Within r2SCAN meta-GGA, zinc-blende HgSe (F-43m, cubic) (at 0.5 GPa) is found to have a volume of 29 Å³ per atom. Experiment gives HgSe (F-43m) at ambient pressure a volume of 27.98 Å³/atom (diffraction).
ordered Ta0.25Nb0.75N (C2/m, monoclinic) was studied in r2SCAN meta-GGA, where its volume equals 11 Å³ per atom.
Within r2SCAN meta-GGA, tetragonal SrSnO3 (I4/mcm) (remark: doubtful) is found to have a volume of 13 Å³ per atom. In the lab, SrSnO3 (Pnma) shows a volume of 13.07 Å³/atom (diffraction).
Within LAK, PbSiGe2 (Pmm2, orthorhombic) is found to have a volume of 28 Å³ per atom.